Calculated properties

compound  space group  system  measured  method  result
InSnCu2  P-3m1  P-3m1 ordered phase, 50% dissimilar pairs  -  r²SCAN  a-axis length 4.104 Å; cell parameter along the c axis 10.13 Å; ρ 8.103 g/cm3; average nearest-neighbour interatomic distance 2.604 Å
Ba2TaO4  I4/mmm  -  -  r²SCAN  a-axis length 4.096 Å; cell parameter along the c axis 13.38 Å; ρ 7.686 g/cm3; average nearest-neighbour interatomic distance 2.219 Å; minimum first-shell coordination distance d_min of Ta 2.020 Å; d_max from Ta to its first coordination shell 2.048 Å
Li10Zn4O9  P42/nmc  +0.5% biaxial strain in the (001) plane  -  HSE  a-axis length 9.734 Å; cell parameter along the c axis 4.606 Å; ρ 3.614 g/cm3; average nearest-neighbour interatomic distance 1.925 Å; minimum first-shell coordination distance d_min of Zn 1.978 Å; d_max from Zn to its first coordination shell 2.005 Å
NbVBr6  Fm-3m  -  -  r²SCAN  a-axis length 10.36 Å; ρ 3.722 g/cm3; average nearest-neighbour interatomic distance 2.568 Å; minimum first-shell coordination distance d_min of V 2.619 Å; d_max from V to its first coordination shell 2.619 Å
TiMoS2Te2  P-6m2  -  -  rev-vdW-DF2  a-axis length 3.435 Å; cell parameter along the c axis 12.70 Å; ρ 5.923 g/cm3; average nearest-neighbour interatomic distance 2.594 Å; minimum first-shell coordination distance d_min of Ti 2.471 Å; d_max from Ti to its first coordination shell 2.471 Å
C18H10Cl2O2S2  P2_1/c  -  a = 4.646, b = 15.943, c = 10.191 Å (single crystal, 130 K, single-crystal X-ray diffraction, on the paper's own axes)  HSE06+D3  a-axis length 4.769 Å; b lattice parameter 16.00 Å; cell parameter along the c axis 10.27 Å; ρ 1.674 g/cm3; average nearest-neighbour interatomic distance 1.264 Å; lattice angle β of the conventional cell 95.11 degrees
Ni7Sn  Fm-3m  at 3 GPa  -  GGA-PBEsol  a-axis length 7.123 Å; ρ 9.733 g/cm3; average nearest-neighbour interatomic distance 2.518 Å; minimum first-shell coordination distance d_min of Sn 2.518 Å; d_max from Sn to its first coordination shell 2.518 Å; volumetric strain -1.421 %
HfV2WO10  P4  at 7.5 GPa  -  r²SCAN  a-axis length 6.494 Å; cell parameter along the c axis 3.928 Å; ρ 6.257 g/cm3; average nearest-neighbour interatomic distance 1.741 Å; minimum first-shell coordination distance d_min of W 1.754 Å; d_max from W to its first coordination shell 1.902 Å
Ti3AlN  Pm-3m  -  a = 4.11 Å (cubic antiperovskite)  r²SCAN  a-axis length 4.117 Å; ρ 4.394 g/cm3; average nearest-neighbour interatomic distance 2.229 Å; minimum first-shell coordination distance d_min of N 2.058 Å; d_max from N to its first coordination shell 2.058 Å
ZrSn2PtS8  P3m1  +3% uniaxial strain along [1-100]  -  r²SCAN+rVV10  a-axis length 3.709 Å; cell parameter along the c axis 22.68 Å; ρ 4.882 g/cm3; average nearest-neighbour interatomic distance 2.523 Å; minimum first-shell coordination distance d_min of S 2.411 Å; d_max from S to its first coordination shell 2.607 Å
Fe2In3  P-3m1  ε_biax = +2% in the (0001) plane  -  GGA-PBEsol  a-axis length 4.523 Å; cell parameter along the c axis 5.309 Å; ρ 8.052 g/cm3; average nearest-neighbour interatomic distance 2.575 Å; minimum first-shell coordination distance d_min of In 2.553 Å; d_max from In to its first coordination shell 3.296 Å
MoO3 (molybdic oxide)  Cmcm  ε_biax = -0.8% in the (100) plane  unstrained MoO3 (molybdite, orthorhombic, Pnma): density 4.692 g/cm³ (294 K)  r²SCAN+rVV10  a-axis length 3.754 Å; b lattice parameter 13.85 Å; cell parameter along the c axis 3.703 Å; ρ 4.967 g/cm3; average nearest-neighbour interatomic distance 1.791 Å; minimum first-shell coordination distance d_min of O 1.669 Å